DFT results

Crystal	Symmetry	System	observed	Theory	Remark	Mean atomic volume [Å3/atom]
ordered AgIn0.5Ga0.5O2	No. 187	-	-	PET-MAD-S 1.6 (machine-learned potential)	-	13.3
Ca2AlNbO6	I4/m	-	-	optPBE-vdW	-	11.4
alpha-TeO2	No. 92	-3% isotropic strain within the (110) plane	unstrained TeO2 (P41212): volume 14.70 Å³/atom (diffraction)	PBEsol	-	13.7
GeSe2	P63mc	-	-	r²SCAN+rVV10	-	22.9
PtAu4	I4/m	-	-	r2SCAN	-	17.0
fluorite-type PtAl2	-	-	volume 17.20 Å³/atom (diffraction)	LDA	-	16.8
Mo4W3Al	Pmmm	-	-	r²SCAN+SOC	-	15.6
Ca2PdZnP2	P-6m2	-	-	SCAN	-	20.0
Na2TiTeO6	R3	-0.8% biaxial strain in the (0001) plane	-	r2SCAN	-	12.2
ordered HgSe0.5Te0.5	No. 160	-	-	HSE06	-	32.4
Ca2Ag2Al	No. 71	-	-	PET-OMAD-S (machine-learned potential)	-	23.2
ordered CaHg0.5Zn0.5S2	No. 160	-	-	LDA	-	25.1
CsNaCdS2	No. 119	-	-	mBEEF	-	29.0
ordered AlP0.4As0.2Sb0.4	No. 160	-1% isotropic strain within the (0001) plane	-	PET-OMat-S (machine-learned potential)	-	24.5
wurtzite ZnSe	No. 186	under 4 GPa	ZnSe (P63mc) at ambient pressure: volume 22.39 Å³/atom (diffraction)	PBEsol	-	21.2
MgAgAs-type LuNiSb	-	under 8 GPa	LuNiSb (F-43m) at ambient pressure: volume 20.04 Å³/atom (diffraction)	PET-OMAD-S (machine-learned potential)	-	18.5
CdI2-type SiS2	No. 164	-	SiS2 (I-42d): volume 21.34 Å³/atom (diffraction)	rev-vdW-DF2	-	18.2
Ba2CuNiGe6	No. 38	under 2 GPa	-	HSE06	-	20.2
CsKPdCl4	No. 47	-	-	BEEF-vdW	-	35.6
HfZnNiAl	No. 216	-	-	TPSS	-	14.7
LiBa2TiO6	No. 225	-	-	WC	doubtful	13.2
Bi3SbSe2Te4	R3m	-1.5% uniaxial strain along [1-100]	-	PET-OMat-S+D3(BJ) (machine-learned potential)	-	31.4
NaS2F2	No. 12	-	-	r2SCAN	-	16.4
Pd2CuZn	No. 12	-	-	r2SCAN	-	13.8
Ru2Co2Ni	No. 10	-	-	CHGNet 0.3.0 (machine-learned potential)	-	12.3
GdAgO2	No. 166	-	-	MACE-MPA-0 (machine-learned potential)	-	17.7
Cd2SnHgS2Te2	No. 8	-	-	HSE06	-	31.4
SrP4	P21/c	-	-	PET-MAD-S 1.6 (machine-learned potential)	-	25.5
ordered Ge0.5Si0.5C	No. 115	under 2 GPa	-	r2SCAN	-	11.0
ordered Sn0.5Si0.5O2	No. 31	-	-	PBEsol	-	9.9
Hg4ZnS5	I-4m2	-0.5% uniaxial strain along [100]	-	vdW-DF-cx	-	24.0
Zr4CoNi	No. 97	-	-	r2SCAN	-	18.2